DFT results

| compound | space group | case | method | remark | result | experiment |
|---|---|---|---|---|---|---|
| Pd | - | (10-10) film, about 14 Å thick, with Ag for the outermost Pd | PW91 | - | calculated band gap 0.0 eV | - |
| ordered Sn$_{0.75}$Ge$_{0.25}$O$_2$ | P2, monoclinic | - | PBEsol | doubtful | static permittivity 14 | - |
| B1 lithium bromide | - | neutral bromine vacancy (V$_{Br}$), 54-atom cell | PBEsol | - | net spin moment of the cell 1.001 μB; largest spin moment on one atom 0.008 μB | - |
| PbSnBa$_4$O$_8$ | P2/m, monoclinic | - | HSE06@PBE | - | calculated band gap 2.6 eV | - |
| ordered Li$_2$S$_{0.5}$Se$_{0.5}$ | R-3m, rhombohedral | - | PET-OMat-S (machine-learned potential) | - | bulk modulus 38 GPa | - |
| ordered SnS$_{1.25}$Se$_{0.75}$ | Pm, monoclinic | substitutional bismuth impurity at the selenium site (Bi$_{Se}$) (site 3 of 3), 1 in 6 | SCAN | doubtful: it includes the strain energy of another functional's geometry | substitution energy 1.8 eV | - |
| HfGe$_2$TiO$_8$ | Cmmm, orthorhombic | substitutional antimony impurity at the germanium site (Sb$_{Ge}$), 1 in 4 | PBE | - | lattice constant a 6.571 Å; lattice constant b 6.659 Å; lattice constant c 6.082 Å; mean distance from the doped site to its 6 nearest neighbours 2.044 Å; change in volume per atom 3.760 % | - |
| ordered Bi$_2$S$_{1.5}$Te$_{1.5}$ | Cm, monoclinic | substitutional selenium impurity at the sulfur site (Se$_{S}$) (site 1 of 3), 1 in 9 | r2SCAN+rVV10 | doubtful: it includes the strain energy of another functional's geometry | substitution energy 0.1 eV | - |
| (10-10)-oriented wurtzite cadmium(II) selenide surface | P6$_3$mc, hexagonal | 7.6 Å film | PBE | - | mean distance to the nearest neighbour 2.602 Å; distance between the film's outermost nuclei 5.591 Å; shortest distance between two atoms 2.559 Å | - |
| ordered AlP$_{0.5}$As$_{0.5}$ | R3m, rhombohedral | - | PBEsol | - | lowest optical phonon at the zone centre (negative if imaginary) 85.09 cm⁻¹; mean electronic relative permittivity 8.903; long-wavelength refractive index (mean over directions) 2.984; birefringence (extraordinary less ordinary index) -0.002 | - |
| InGaPAs | Pm | - | PBEsol | - | volume 24 Å³ per atom | - |
| (100)-oriented Al$_2$GaAs$_3$ surface | Imm2, orthorhombic | 4.0 Å film | HSE06 | - | calculated smallest direct gap 2.712 eV | - |
| (11-20)-oriented ScLiS$_2$ surface | P-6m2, hexagonal | 8.7 Å film | PBEsol | - | ionization potential 5.1 eV | - |
| β-carborundum | - | substitutional gallium impurity at the silicon site (Ga$_{Si}$), 1 in 16 | WC | - | calculated widest gap near the Fermi level 1.326 eV; calculated gap between filled and empty levels 0.000 eV | undoped SiC (3C, F-43m): band gap = 2.3 eV (indirect) |
| Ti (titanium) | - | film, in (10-10) orientation,, about 10 Å thick, with Al for the outermost Ti | RPBE | - | density of states within about 0.2 eV of the Fermi level 1.281 states/eV per atom | - |
| LaCl$_3$ (lanthanum(III) chloride) | P-3, trigonal | substitutional selenium impurity at the chlorine site (Se$_{Cl}$), 1 in 18 | HSE06 | - | calculated widest gap near the Fermi level 2.595 eV; calculated gap between filled and empty levels 1.853 eV; net spin moment of the cell 1 μB; largest spin moment on one atom 0.510 μB | undoped LaCl3 (P63/m): band gap = 7.0 eV |